## carbon disulfide (CS₂) in P4₂/mnm, tetragonal
r2SCAN+rVV10 results
volume: 26.4 Å³/atom

## CaIrO3 in P6322
r2SCAN+SOC results
volume: 13.6 Å³/atom
measured: CaIrO3 (Cmcm): volume 11.30 Å³/atom (100 K, diffraction)